Benchmark for C4H14Br2N2NiO6 (P21/c)

Volume. Calculations give 9.61 Å³/atom with r2SCAN+U+rVV10. Measurements give 9.97 Å³/atom (293 K, diffraction).